As measured, BN (F-43m) has a volume of 5.91 Å³/atom (diffraction). rock-salt BN was studied in MS2, where its volume equals 5 Å³ per atom.

CoPtNi₂Si₄ in Pm (uniaxially strained by -1% along [001]) was studied in r²SCAN, where its density of states within about 0.2 eV of the Fermi level equals 0.263 states/eV per atom, its energy relative to the unstrained cell equals 0.836 meV/atom and its uniaxial stress, positive in tension equals -2.039 GPa.

When CsPbF3 (Pm-3m) is measured, the volume is 21.77 Å³/atom (diffraction). Within GGA-PBE, cubic CsPbF₃ in Pm-3m is found to have a volume of 24 Å³ per atom.

When ScAlO3 (perovskite, Pnma) is measured, the shear modulus is 140 GPa (isotropic aggregate), the longitudinal speed of sound is 10.08 km/s (isotropic aggregate value) and the transverse speed of sound is 5.72 km/s (isotropic aggregate value). ScAlO3 in C2/m was studied in GGA-PBEsol, where its shear modulus (Hill average) equals 77.83 GPa, its Young's modulus (Hill average) equals 201.5 GPa, its Poisson's ratio (Hill average) equals 0.294, its longitudinal speed of sound in a polycrystal equals 8.675 km/s and its transverse speed of sound in a polycrystal equals 4.682 km/s.

HfZr₂TiN₄ in Pmm2 was studied in GGA-PBE, where its longest distance from Ti to its first shell of neighbours equals 2.258 Å.

GaAl₂N₂Sb in P2₁ was studied in PET-OMat-S (machine-learned potential) (remark: without LO-TO splitting), where its highest zone-center phonon equals 628 cm⁻¹.

InNbS₄ in P-6m2 ((0001) in-plane biaxial strain of +0.8%) was studied in LDA, where its density of states within about 0.2 eV of the Fermi level equals 1.034 states/eV per atom.

Si5C3Ge2 in R3m (at 10 GPa) was studied in r²SCAN, where its computed band gap equals 0.0 eV.

Within SevenNet-l3i5 (machine-learned potential), Ba2ZrPbO6 in P4/mmm is found to have a volume of 16 Å³ per atom.

Within GGA-PBE, WGePbO₆ in P2 (remark: doubtful) is found to have a hole mass (harmonic mean over directions) of 4.492 m_e.

ScZr₂C₃ in I4/mmm ((110) in-plane biaxial strain of +3%) was studied in GGA-PBE, where its density of states within about 0.2 eV of the Fermi level equals 0.336 states/eV per atom.

Sn2STe in Cm was studied in GGA-PBEsol, where its mean distance from the Sn site to its 6 nearest neighbours equals 3.010 Å.

Ge₅SiN₈ in I-4 was studied in MACE-MPA-0 (machine-learned potential), where its shear modulus (Hill average) equals 95.35 GPa, its Young's modulus (Hill average) equals 244.6 GPa, its elastic constant C11 equals 268.5 GPa, its elastic constant C12 equals 149.8 GPa, its elastic constant C13 equals 145.7 GPa and its elastic constant C33 equals 267.2 GPa.

In experiments on Cd0.5Zn0.5S0.5Se0.5 (wurtzite, P63mc), the band gap is 2.43 eV (film, 300 K, optical transmission). Within r2SCANh, CdZnSSe in Pmm2 (-0.8% uniaxial strain along [001]) is found to have a computed band gap of 2.0 eV.

Within GFN1-xTB (tight binding), GeSi₅C₆ in P3m1 (4 GPa) is found to have a volume of 11 Å³ per atom.

Within LDA, Re₄S₄Se₃Te in P3m1 (remark: doubtful: it includes the strain energy of another functional's geometry) is found to have a formation energy of -0.2 eV per atom.

Within revPBE+D3(BJ), Zn₃SSeTe in Cm (uniaxially strained by -2.4% along [010]) is found to have a volume of 23 Å³ per atom.

Within TPSS, an atomically thin sheet of ZrTe₅ is found to have a work function of 4.4 eV.

LaTeCl in P4/nmm was studied in SCAN, where its computed smallest direct gap equals 0.987 eV.

Within r²SCAN, hcp Ir in P6₃/mmc is found to have a density of states within about 0.2 eV of the Fermi level of 1.153 states/eV per atom and an energy relative to the fcc structure of 89.40 meV/atom.

Within GFN1-xTB (tight binding), NbMo3S7Se in P3m1 (remark: doubtful: it relaxed to a cell whose proportions differ from the given one's by over 8%) is found to have an elastic constant C33 of 89.83 GPa, an elastic constant C44 of 4.19 GPa and a Poisson's ratio (Hill average) of 0.326.

Within r²SCAN, InGa2B3N6 in P3m1 is found to have an electron effective mass of 0.51 electron masses.

Measurements on unstrained InGaS3 (P61) find a band gap of 2.73 eV (imaging spectroscopic ellipsometry). InGaS₃ in R3c (+3% biaxial strain parallel to (0001), zero out-of-plane strain) was studied in LDA, where its computed band gap equals 0.0 eV.

BaHF in F-43m was studied in PET-OMat-S (machine-learned potential), where its volume equals 21 Å³ per atom.

LiAu2Sb2 in I4/mmm (at 1.5 GPa) was studied in GGA-PBE, where its lattice constant a equals 4.504 Å, its density equals 8.619 g/cm³, its mean distance to the nearest neighbour equals 2.928 Å, its shortest distance from Au to its first shell of neighbours equals 2.789 Å, its longest distance from Au to its first shell of neighbours equals 2.789 Å and its change in volume equals -3.511 %.

anti-Ruddlesden–Popper Ca₄As₂O in I4/mmm was studied in r²SCAN, where its lowest optical phonon at the zone centre (negative if imaginary) equals 107.3 cm⁻¹, its mean electronic relative permittivity equals 6.919 and its long-wavelength refractive index (mean over directions) equals 2.631.

Experimentally, GaInO3 (β-Ga2O3 type, C2/m) has a band gap of 3.3 eV (approximate). Within r²SCAN, GaInO₃ in R3c is found to have a computed smallest direct gap of 2.417 eV.

Within r²SCAN, beta-WB in Cmcm (5 GPa) is found to have a longest distance from B to its first shell of neighbours of 1.855 Å and a change in volume of -1.351 %.

Within revTPSS, TaIrAl₂ in I-4m2 (uniaxially strained by -1.2% along [110]) is found to have a density of states at the Fermi level of 0.556 states/eV per atom and a mean Fermi velocity of 3.558 10⁵ m/s.

Within MACE-MPA-0 (machine-learned potential), Lu₂Zr₂O₇ pyrochlore is found to have a shear modulus (Hill average) of 87.07 GPa, a Young's modulus (Hill average) of 222.4 GPa, an elastic constant C11 of 315.0 GPa, an elastic constant C12 of 91.62 GPa, an elastic constant C44 of 73.66 GPa and a Poisson's ratio (Hill average) of 0.277.

As measured, PbTiO3 (tetragonal, P4mm) has a highest zone-centre phonon of 794 cm⁻¹ (single crystal, A1(LO3) mode, Raman). PbTiO₃ in Pm-3m was studied in LDA (remark: without LO-TO splitting), where its highest zone-center phonon equals 508 cm⁻¹.

Within PBE+D3(BJ)+U, ZnSnO₂ in P4mm (remark: doubtful) is found to have an electron effective mass of 0.54 electron masses.